Computed values

According to SevenNet-l3i5 (machine-learned potential), Ca5RhPd4 (P4/mmm) has a lowest zone-center optical phonon frequency (negative if imaginary) of 37.67 cm^-1. According to r2SCAN meta-GGA, the tetragonal IrPd2Zn5(100) surface (I4/mmm) (5.8 Å slab) has an avg. NN distance r_NN of 2.575 Å, a film thickness measured between the outermost atomic centers of 4.397 Å and a shortest interatomic distance of 2.531 Å. At the HSE06 hybrid DFT level, a substitutional Ga impurity at the Ir site in hexagonal IrAl3 (P63/mmc) (25% Ga doping) shows a near-Fermi-level density of states (DOS, window half-width ≈ 0.4 eV) of 0.294 states/eV per atom. According to r2SCAN meta-GGA, a neutral vacancy on the O sublattice (site 1 of 3) in monoclinic NiSiO3 (C2/c) (40-atom cell, chemical potentials of the pure elements) (remark: doubtful: the run may have ended in a false, metastable or unconverged electronic or spin state) has a ΔE_f of 5.57 eV. At the HSE06 hybrid DFT level, In substituting for Au in Ba2MgAu6Si (R-3m) (1 in 18) shows a substitutional energy of 0.50 eV. At the DFT (PBEsol) level, hexagonal SnO2 (P6222) shows a V/N of 22.7 Å3/atom. Experimentally, SnO2 (P42/mnm) has a volume of 11.92 Å³/atom (diffraction). At the r2SCAN meta-GGA level, Zn substituting for Cu (site 1 of 4) in Cu9Sn2Sb (C2/m) (1 in 36) shows an a-axis lattice constant of 5.462 Å, a unit-cell parameter b of 5.462 Å, a lattice constant c of 11.79 Å, a mean distance between the dopant and its 12 nearest neighbours of 2.729 Å and a lattice volume change on a per-atom basis of 0.599 %. At the MS0 level, a substitutional Ca impurity at the Mo site in monoclinic MoAs2 (C2/m) (sublattice concentration 1/12) shows a near-Fermi-level density of states (DOS, window half-width ≈ 0.4 eV) of 0.364 states/eV per atom. At the DFT (PBEsol) level, the tetragonal Rh4Co5(100) surface (I4/mmm) (7.7 Å slab) shows an avg. NN distance r_NN of 2.419 Å, a film thickness measured between the outermost atomic centers of 6.442 Å and a shortest interatomic distance of 2.338 Å. According to r2SCAN meta-GGA, a substitutional As impurity at the Te site (site 5 of 7) in monoclinic Mg2CdHg4Te7 (Cm) (sublattice concentration 1/21) has an a-axis lattice constant of 7.984 Å, a unit-cell parameter b of 4.608 Å, a lattice constant c of 26.41 Å, a mean distance between the dopant and its 4 nearest neighbours of 2.580 Å and a lattice volume change on a per-atom basis of -1.234 %. At the DFT (PBEsol) level, the hexagonal Ru2CoCu(11-20) surface (P-6m2) (7.8 Å slab) shows a near-Fermi-level density of states (DOS, window half-width ≈ 0.2 eV) of 1.173 states/eV per atom, a spin polarisation near the Fermi level of -0.43 % and a maximum atom-resolved spin moment of 1.641 Bohr magnetons. At the DFT (PBEsol) level, LaPtGe3 (Fmm2) shows a V/N of 19.9 Å3/atom. According to r2SCAN meta-GGA, neutral H in an interstitial position in cubic Pt7Ag (Fm-3m) (32-atom supercell) has a near-Fermi-level density of states (DOS, window half-width ≈ 0.4 eV) of 1.062 states/eV per atom. At the HSE06 hybrid DFT level, rhombohedral Pd3Se2 (R3) shows a near-Fermi-level density of states (DOS, window half-width ≈ 0.4 eV) of 0.292 states/eV per atom. At the PBEsol+U level, the rhombohedral InNiO3(11-20) surface (R3c) (10.4 Å slab) shows a maximum atom-resolved spin moment of 1.244 Bohr magnetons. At the r2SCAN+D3(BJ)+SOC level, a substitutional Mo impurity at the vanadium site in hexagonal HfV6Ge6 (P6/mmm) (sublattice concentration 1/18) (remark: doubtful: it includes the strain energy of another functional's geometry) shows a substitutional energy of 0.59 eV. According to HSE06 hybrid DFT, a substitutional P impurity at the S site (site 2 of 2) in rhombohedral CsScS2 (R3m) (sublattice concentration 1/14) has a substitutional energy of 3.28 eV. According to DFT (PBEsol), a (001) slab of Zr3Sn (t ≈ 10 Å, outermost Sn atoms replaced with Pb) has a near-Fermi-level density of states (DOS, window half-width ≈ 0.2 eV) of 1.238 states/eV per atom. At the HISS level, a neutral Ge vacancy (site 1 of 8) in Sn3SiGe4 (Cm) (48-atom cell) (remark: doubtful: a label or description may not fit the structure that was computed) shows a near-Fermi-level density of states (DOS, window half-width ≈ 0.4 eV) of 0.119 states/eV per atom. At the GW (G0W0 from r2SCAN) level, a freestanding sheet of rhombohedral MgTe (R-3m) (1-layer-thick film) shows a calculated direct gap E_g,dir of 5.330 eV. Experimentally, bulk MgTe (F-43m) has a band gap of 3.6 eV. At the HSE06 hybrid DFT level, Sr2AlO4 (I4/mmm) shows a near-Fermi-level density of states (DOS, window half-width ≈ 0.2 eV) of 0.811 states/eV per atom. At the HSE06 hybrid DFT level, the tetragonal GeTe2(110) surface (I-42d) (20.5 Å slab) shows an E_vac − E_VBM of 5.19 eV. According to DFT (PBEsol), a neutral vacancy on the O sublattice (next to 2 Nb) in trigonal NaBa3Nb2O9 (P-3m1) (30-atom cell, chemical potentials of the pure elements) has a ΔE_f of -0.24 eV. At the r2SCAN meta-GGA level, tetragonal Sc4Rh8Zn2CdGa (I4/mmm) shows an E_f of -0.84 eV/atom. At the PET-MAD-S 1.6 (machine-learned potential) level, rhombohedral Ca3La2 (R-3m) shows an E_f of 0.01 eV/atom. At the EAM (force field) level, monoclinic Pd5Au (C2/m) shows a V/N of 15.1 Å3/atom. According to DFT (PBEsol), orthorhombic Ag11AuSn4 (Pmmm) (pair arrangement: intermediate) has a near-Fermi-level density of states (DOS, window half-width ≈ 0.4 eV) of 0.289 states/eV per atom and an energy change ΔE on forming the pair from isolated defects of -0.017 eV. At the DFT (PBEsol) level, a (100) slab of HfGe2 (t ≈ 8 Å, outermost Ge atoms replaced with Pb) shows a near-Fermi-level density of states (DOS, window half-width ≈ 0.2 eV) of 0.584 states/eV per atom. At the SevenNet-l3i5 (machine-learned potential) level, a substitutional Al impurity at the Sn site (2-fold site) in monoclinic Sn2InSbSe5 (P21) (sublattice concentration 1/8) (remark: doubtful: it includes the strain energy of another functional's geometry) shows a substitutional energy of -0.50 eV. At the HSE06 hybrid DFT level, a neutral Pt-on-W antisite (next to 4 Ni and 8 W) in W6PtNi (P4/mmm) (32-atom cell, from the pure elements) (remark: doubtful: it includes the strain energy of another functional's geometry) shows a ΔE_f of -1.14 eV. At the r2SCAN meta-GGA level, Hg substituting for Ga in BaGaAl (P4/nmm) (1 in 8) shows a substitutional energy of 0.29 eV. At the HSE06 hybrid DFT level, RbPt2S3 (R-3m) shows an E_f of -0.84 eV/atom.